Simulation summary

LaThN2 (R-3m); Eliashberg theory (on r2SCAN's linear response, with PBEsol's spin-orbit correction); linear specific heat coefficient γel (r2SCAN, incl. any SOC correction) 4.67 mJ/(mol K²); anisotropic Eliashberg Tc with the r2SCAN functional (incl. SOC correction, if any) 1.5 K; EPC constant λ 0.475; Tc from the isotropic Eliashberg equations using r2SCAN with any SOC correction applied 1.4 K; r2SCAN London penetration depth λL in the clean limit, including any SOC correction 50 nm; coherence length ξ of the defect-free superconductor from r2SCAN, with any correction for spin-orbit interaction 465 nm
Ga(IO3)3 (P63); r2SCAN; electronic dielectric constant 3.84; min. optical phonon freq. (Γ point) 70 1/cm; highest Γ-point phonon frequency including LO–TO splitting 843 1/cm; mean infrared-active phonon frequency 261 1/cm
BaPb (Cmcm); r2SCAN; ρ × λ 61.1 10⁻¹⁶ Ω m²; ρλ figure of merit along the optimum axis 39.4 10⁻¹⁶ Ω m²; ρλ along the worst axis 180.6 10⁻¹⁶ Ω m²; transport spin polarisation Pt (negative for minority spin) 0.00 %
(010) orthorhombic LiCaNi2Ge2 surface (Pmn21), spin polarisation off; r2SCAN; surface energy per unit area 1.01 J m-2
L12 yttrium trialuminide; r2SCAN, from the Fermi surface; mean plasma frequency 6.06 eV
(101) monoclinic In2Ga surface (C2/m); r2SCAN+rVV10; surface energy per unit area 0.48 J m-2
antiperovskite Sr3GeO (Pnma); HSE06; n-type Fermi surface complexity factor Nv*K* from HSE06 1.1; HSE06 conduction-band effective mass in the light-mass direction 0.15 m0; effective mass m* of electrons along the axis of largest mass from the HSE06 hybrid functional 0.46 m0; HSE06 minimum direct CB1–CB2 splitting near the CBM 0.01 eV; assured n-type complexity factor calculated with the HSE06 hybrid functional 1.1; assured conduction-band density of states effective mass at the HSE06 level 0.28 m0
tetragonal Sc4SbTe3 (I4/mmm); r2SCAN+D4, from the optical spectrum; intraband plasma energy ħω_p 4.08 eV
wurtzite ZnO (P63mc); HSEsol (remark: without LO-TO splitting); highest Γ-point phonon frequency 566 1/cm [experimental value: highest zone-centre phonon = 551.7 cm⁻¹ (single crystal, 10 K, inelastic neutron scattering)]
Rb2Tl2V2O7 (P-3m1); r2SCAN+U; shear modulus G 19 GPa; Young modulus 47 GPa
Ba3O (R-3); r2SCAN; avg. imaginary dielectric constant from band-to-band transitions (800–2500 nm) 15.6; spectrally averaged (700–1350 nm) volume-normalised absorption of a small nanosphere in water 17.1 μm² per μm³; spectrally averaged (400–700 nm) volume-normalised absorption of a small nanosphere in water 32.9 μm² per μm³
hexagonal LaCuIn (P-62m); r2SCAN+rVV10; E_f -0.46 eV/atom
hexagonal Pd2SbTe (P-6m2); r2SCAN+rVV10, from the Fermi surface; mean plasma frequency 5.59 eV
indium antimonide; r2SCAN+rVV10; hardening of the highest Raman-active phonon for 1% linear compression 7.29 1/cm
hexagonal lithium antimonide (P63/mmc); AMSET without the carriers' screening of phonons (r2SCAN's bands fitted to HSE06's, with spin-orbit coupling); Fröhlich scattering fraction for electrons in the impurity-free crystal at 600 K 98 %; best-to-worst-axis S²σ ratio at 600 K from AMSET, at the electron concentration that maximizes the best-axis S²σ 1.4; AMSET power factor at 600 K and optimal electron doping along the most favourable axis 12.8 μW/(cm K²); AMSET n-type conductivity at 600 K for n = 10¹⁹ cm⁻³ 89 S/cm; electron drift mobility μ computed using AMSET at a carrier density of 10¹⁹ cm⁻³ and 600 K 55 cm²/Vs
tetragonal Ag2InGaSe4 (I-4); r2SCAN+rVV10; D_calc 5.71 g/cm3; ΔE vs. competing phases 1 meV per atom; cohesive energy 3.36 eV/atom